Computed values

Compound  Symmetry  Case  measured  Method  Remark  Result
V$_2$MoSn  No. 40  -0.75% biaxial strain in the (010) plane  -  DFT-r2SCAN  -  lattice constant a 4.943 Å; lattice constant b 7.091 Å; lattice constant c 7.032 Å; density 8.531 g/cm³; mean distance to the nearest neighbour 2.548 Å; shortest distance from Sn to its first shell of neighbours 2.743 Å
C$_5$H$_4$N$_2$O$_2$  No. 11  -3% uniaxial strain along [010], other dimensions held  -  HSE06+D3  -  calculated smallest direct gap 4.391 eV; energy relative to the unstrained cell 0.878 meV/atom; uniaxial stress, positive in tension -0.761 GPa
BaSn  No. 63  -  -  DFT-PBEsol  doubtful  density of states within about 0.2 eV of the Fermi level 0.449 states/eV per atom
ordered Hg$_{0.2}$Mg$_{0.4}$Zn$_{0.4}$Se$_{0.2}$Te$_{0.8}$  No. 8  +2% biaxial strain in the (010) plane  -  DFT-r2SCAN  -  longest distance from Mg to its first shell of neighbours 2.827 Å; strain normal to the (010) plane -1.515 %
C10H6Se2  P-1  at 1.5 GPa  C10H6Se2 (P-1) at ambient pressure: volume = 12.25 Å³/atom (298 K, diffraction)  r2SCAN+rVV10  -  volume 10.6 Å³/atom
C14 Mo$_2$Co$_3$Si  -  -  -  WC  -  density of states within about 0.4 eV of the Fermi level 1.154 states/eV per atom
SrH$_2$S$_2$  No. 164  -  -  DFT (LDA)  -  bulk modulus 21 GPa
Ba$_2$LaBiO$_6$  No. 12  -  -  DFT-r2SCAN  -  bulk modulus 115 GPa
Mg2Zn3S3Te2  R3m  -  -  MACE-MPA-0 (machine-learned potential)  without LO-TO splitting  highest zone-center phonon 312 cm-1
Ru$_6$Al$_5$P  No. 71  -  -  DFT-PBEsol  -  formation energy -0.66 eV/atom
Ag$_2$PdAu$_9$  No. 12  -  -  MACE-MPA-0 (machine-learned potential)  -  bulk modulus 126 GPa
periclase (magnesia)  -  -  bulk modulus = 160.3 GPa (periclase)  rev-vdW-DF2  -  bulk modulus 159 GPa
SrCu$_3$InSe$_4$  No. 40  -  -  SevenNet-l3i5 (machine-learned potential)  -  shear modulus (Hill average) 15.47 GPa; Young's modulus (Hill average) 41.87 GPa; Poisson's ratio (Hill average) 0.353; longitudinal speed of sound in a polycrystal 3.506 km/s; transverse speed of sound in a polycrystal 1.670 km/s; elastic Debye temperature 195.0 K
C$_{10}$H$_6$S$_2$  No. 2  at 1.5 GPa  -  DFT-r2SCAN  -  calculated smallest direct gap 2.550 eV
MnZn$_{12}$  No. 204  -  -  DFT-PBEsol  -  volume 14.3 Å³/atom
Pb4MgSe3Te2  R-3m  -  -  GFN1-xTB (tight binding)  -  volume 26.4 Å³/atom